First-principles data

BaSi2 (barium silicide) (P4_332) / r²SCAN / density 4.205 g/cm³ / mean distance to the nearest neighbour 2.765 Å / lattice constant a 6.736 Å / mean distance from the Ba site to its 8 nearest neighbours 3.399 Å; vs experiment: a = 6.715 Å (cubic SrSi2 type, metastable phase); BaSi2 (orthorhombic BaSi2 type, Pnma): density 3.54 g/cm³
PbNb6S16 (lead niobium sulfide) (Amm2) / r²SCAN / density 3.999 g/cm³ / mean distance to the nearest neighbour 2.379 Å / lattice constant a 4.731 Å / lattice constant b 12.81 Å / lattice constant c 17.50 Å / mean distance from the S site to its first shell of neighbours 2.460 Å
Hf6AlGaP (P-6) / r²SCAN / density 11.47 g/cm³ / mean distance to the nearest neighbour 2.757 Å / lattice constant a 7.483 Å / lattice constant c 3.579 Å / mean distance from the Hf site to its first shell of neighbours 3.045 Å
EuPd3B (europium palladium boride) (Pm-3m) / GGA-PBEsol / density 10.10 g/cm³ / mean distance to the nearest neighbour 2.326 Å / lattice constant a 4.295 Å / mean distance from the Eu site to its 12 nearest neighbours 3.037 Å; vs experiment: a = 4.196 Å (diffraction)
PdIrSi2 (P4mm) / r²SCAN / density 10.54 g/cm³ / mean distance to the nearest neighbour 2.421 Å / lattice constant a 3.333 Å / lattice constant c 5.031 Å / mean distance from the Ir site to its 10 nearest neighbours 2.684 Å
KCaSbCl6 (P312) / HSE / density 2.333 g/cm³ / mean distance to the nearest neighbour 2.731 Å / lattice constant a 7.058 Å / mean distance from the K site to its 6 nearest neighbours 3.214 Å
Ru2FeAl (Fm-3m), +1.6% biaxial strain in the (110) plane / GGA-PBEsol (remark: not the ground state) / density 9.035 g/cm³ / mean distance to the nearest neighbour 2.548 Å / shortest distance from Al to its first shell of neighbours 2.552 Å / longest distance from Al to its first shell of neighbours 2.592 Å / strain normal to the (110) plane -1.084 %
C6H8B2Te4 (P-1) / HSE06+D3 / density 2.882 g/cm³ / mean distance to the nearest neighbour 1.394 Å / lattice constant a 4.739 Å / lattice constant b 7.026 Å / lattice constant c 11.05 Å / mean distance from the Te site to its first shell of neighbours 1.664 Å